{"formula": "GaBP2 (11-20) surface", "sg": "P3m1", "case": "film thickness 8.8 Å", "xc": "WC", "calculated minimum vertical band gap [eV]": 1.077}
{"formula": "GaAl2As3 (010) surface", "sg": "Imm2", "case": "film thickness 6.1 Å", "xc": "r2SCAN", "calculated minimum vertical band gap [eV]": 0.986}
{"formula": "Li2BiNbO6 (11-20) surface", "sg": "R-3", "case": "film thickness 5.1 Å", "xc": "LDA", "calculated minimum vertical band gap [eV]": 1.267}
{"formula": "HfSe2", "sg": "P63/mmc", "case": "sheet, 1 layer", "xc": "LDA", "calculated minimum vertical band gap [eV]": 1.126, "measured": "bulk HfSe2 (1T, P-3m1): smallest direct gap 2.02 eV (reflectivity)"}
{"formula": "KLaC2O6 (100) surface", "sg": "Pmn2_1", "case": "film thickness 10.2 Å", "xc": "PBE+D3(BJ)", "calculated minimum vertical band gap [eV]": 3.502}
{"formula": "Mg5ZnO6", "sg": "C2/m", "xc": "PBE0@PBE", "calculated minimum vertical band gap [eV]": 6.484}
{"formula": "Sc2Se3", "sg": "Pnma", "case": "(010) surface, 7.6 Å film", "xc": "HSE06", "calculated minimum vertical band gap [eV]": 2.502, "measured": "bulk Sc2Se3 (Fddd): band gap 2.13 eV"}
{"formula": "half-Heusler hafnium nickel tin (110) surface", "case": "film thickness 4.3 Å", "xc": "PW91", "calculated minimum vertical band gap [eV]": 0.613}
{"formula": "In3GaP2As2", "sg": "Cm", "xc": "HSE06@PBE", "calculated minimum vertical band gap [eV]": 0.873}
{"formula": "In2PSb (11-20) surface", "sg": "P3m1", "case": "film thickness 4.4 Å", "xc": "PW91", "calculated minimum vertical band gap [eV]": 1.645}
{"formula": "MgCdS2", "sg": "P3m1", "case": "(11-20) surface, 10.2 Å film", "xc": "r2SCAN+rVV10", "calculated minimum vertical band gap [eV]": 2.842}
{"formula": "greenockite (cadmium sulfide)", "case": "(10-10) slab, film thickness 14.3 Å", "xc": "PBE0@PBE", "calculated minimum vertical band gap [eV]": 3.005, "measured": "bulk CdS (P63mc): band gap 2.42 eV"}
{"formula": "orthorhombic perovskite strontium zirconate (100) surface", "sg": "Pnma", "case": "film thickness 5.9 Å", "xc": "PBE", "calculated minimum vertical band gap [eV]": 3.297}
{"formula": "β-cristobalite silica (110) surface", "sg": "I-42d", "case": "film thickness 10.7 Å", "xc": "PBE0@PBE", "calculated minimum vertical band gap [eV]": 6.346, "measured": "bulk SiO2 (P42/mnm): optical gap 8.75 eV (single crystal, 290 K, optical absorption threshold)"}
{"formula": "AuInTe2 (11-20) surface", "sg": "P3m1", "case": "film thickness 9.1 Å", "xc": "LDA", "calculated minimum vertical band gap [eV]": 0.882}
{"formula": "Mg4CdS5 (100) surface", "sg": "I-4m2", "case": "film thickness 8.1 Å", "xc": "PW91", "calculated minimum vertical band gap [eV]": 2.868}